Ba<sub>2</sub>GdTl<sub>10</sub>In (Immm, #71) by PBE+U → formation enthalpy -0.20 eV/atom
ZnSe (P63mc) by HSE06+D3(BJ)-ATM → calculated VBM–CBM gap 2.28 eV [experimental value: ZnSe (F-43m): band gap 2.69 eV (direct)]
Y<sub>6</sub>InAlN<sub>8</sub> (C2/m, #12) by PBE → calculated VBM–CBM gap 0.72 eV
YLuTa<sub>2</sub>O<sub>8</sub> (P2, #3), biaxial ε<sub>∥</sub> = +2.4%, (010) plane by PBEsol → effective mass of electrons 1.81 m₀
LaYO3 (P3m1), at 10 GPa by PBE → calculated min. direct gap 4.431 eV
CaTiO<sub>3</sub> (Amm2, #38) by PET-MAD-S 1.6 (machine-learned potential) → mean atomic volume 11.6 Å^3/atom [experimental value: CaTiO3 (Pnma): volume 11.17 Å³/atom (diffraction)]
Cd<sub>4</sub>Hg<sub>2</sub>SeTe<sub>5</sub> (P3m1, #156), biaxial ε<sub>∥</sub> = +1.2%, (0001) plane by MACE-MPA-0 (machine-learned potential) → mean atomic volume 36.3 Å^3/atom
AgInSe<sub>2</sub> (R3m, #160) by PET-MAD-S 1.6 (machine-learned potential) → formation enthalpy -0.44 eV/atom [experimental value: AgInSe2 (I-42d): formation enthalpy -241.8 kJ/mol]